Compound & Symmetry & System & Method & Result & observed \\
\hline
Li2AuIn intermetallic & F-43m & - & DFT-r2SCAN & mass density 7.96 g/cm³; formation energy with respect to competing phases -38 meV atom⁻¹; cohesive energy per atom 2.77 eV/atom; electronic density of states at the Fermi level N(EF) 0.29 per eV per atom & - \\
BaCuHgO4Sr & P4mm & - & DFT-r2SCAN & ΔEf -1.83 eV/atom & - \\
Br3K3Mg4Se4 & Pmc21 & - & r2SCANh & theoretical smallest direct band-gap energy Eg,dir 3.98 eV; mass density 3.05 g/cm³; formation energy with respect to competing phases 39 meV atom⁻¹ & - \\
lithium platinum sulfide Li2PtS3 & P-31m & - & r2SCAN+rVV10 & ΔEf -0.93 eV/atom & - \\
TlAl3Te5 & P21 & - & DFT-r2SCAN & mass density 4.90 g/cm³; formation energy with respect to competing phases 39 meV atom⁻¹; cohesive energy per atom 3.22 eV/atom & - \\
LaPt3 intermetallic & Pm-3m & - & DFT-PBE & mass density 15.82 g/cm³; formation energy with respect to competing phases 115 meV atom⁻¹; cohesive energy per atom 6.04 eV/atom; electronic density of states at the Fermi level N(EF) 0.66 per eV per atom & - \\
CsSrI3 & Cmcm & - & r2SCAN+rVV10 & mean atomic volume 46.5 Å3/atom & - \\
Zr3Os & I222 & - & DFT-r2SCAN & mean atomic volume 20.8 Å3/atom & - \\
cesium scandium gallium sulfide Cs2ScGaS4 & C2 & - & G0W0@r2SCAN & theoretical difference between the direct and fundamental G0W0 band gaps without excitonic effects 0.00 eV & - \\
Lu2Mo3O12 (lutetium molybdate) & P-4 & - & r2SCAN+D4 & mass density 6.35 g/cm³; formation energy with respect to competing phases 78 meV atom⁻¹ & - \\
potassium lanthanum chloride K4La7Cl25 & P21/m & - & DFT-r2SCAN & theoretical bandgap energy 4.19 eV & - \\
TmNi3RuB4 & Pmn21 & - & DFT-PBE & mean atomic volume 10.3 Å3/atom & - \\
CsCl (caesium chloride) & P63/mmc & - & DFT-PBE & theoretical smallest direct band-gap energy Eg,dir 4.48 eV & CsCl (CsCl type, Pm-3m): band gap 8.3 eV (mostly low-temperature values) \\
CsSrLuCl6 & P312 & - & DFT-PBE & ΔEf -2.35 eV/atom & - \\
B2Ho4O9 & C2 & - & DFT-PBE & mean atomic volume 12.9 Å3/atom & - \\
In2Po2Te & Imm2 & - & DFT-r2SCAN & r2SCAN high-frequency relative permittivity 12.26 & - \\
ClF5Ti2 & Amm2 & - & r2SCAN+rVV10 & mean atomic volume 16.6 Å3/atom & - \\
magnesium hafnium germanide MgHf2Ge2 & P4/mbm & spin polarization neglected & DFT-r2SCAN & modulus of rigidity (G) 61 GPa; tensile modulus 154 GPa & - \\
BeSiO3 & Ibca & - & DFT-r2SCAN & mass density 2.64 g/cm³; cohesive energy per atom 6.37 eV/atom & - \\
actinium bismuth telluride Ac3BiTe6 & R-3c & - & DFT-HSE06 & theoretical smallest direct band-gap energy Eg,dir 1.53 eV & - \\
titanium nickel aluminum silicide Ti3Ni3AlSi2 & P-62m & - & DFT-r2SCAN & incompressibility 169 GPa & - \\
LiOH·H2O & Pm & - & DFT-r2SCAN & mean atomic volume 7.5 Å3/atom & LiH3O2 (C2/m): volume 7.59 Å³/atom (diffraction) \\
magnesium niobium nitride MgNb2N4 & Cc & - & DFT-r2SCAN & mass density 5.09 g/cm³; cohesive energy per atom 5.95 eV/atom & - \\
NbH3 (niobium trihydride) & Fm-3m & - & DFT-r2SCAN & ΔEf 0.09 eV/atom & - \\
rubidium thallium fluoride Rb3TlF6 & Fm-3m & - & r2SCAN0 & magnetic moment per atom 0.00 μB/atom & - \\
Lu3ScPt5 intermetallic & P-62m & - & DFT-PBE & mass density 14.59 g/cm³; formation energy with respect to competing phases 75 meV atom⁻¹; cohesive energy per atom 6.07 eV/atom; electronic density of states at the Fermi level N(EF) 0.51 per eV per atom & - \\
Na2AuBi intermetallic & Cmcm & - & DFT-r2SCAN & mean atomic volume 26.7 Å3/atom & - \\
LaMnO6Te & C2/c & - & DFT-r2SCAN & magnetic moment per atom 0.00 μB/atom & - \\
CsCrCl3 & C2/c & - & DFT-r2SCAN & theoretical bandgap energy 1.16 eV & - \\
radium barium hafnium oxide RaBaHf2O6 & Fm-3m & - & DFT-HSE06 & mean atomic volume 14.8 Å3/atom & - \\
TiBr3 & Cmcm & - & r2SCAN+U+rVV10 & ΔEf -1.39 eV/atom & TiBr3 (BiI3 type, R-3): formation enthalpy -131.5 kcal/mol (298 K) \\
FLuS & R-3m & - & DFT-HSE06 & theoretical bandgap energy 3.41 eV & - \\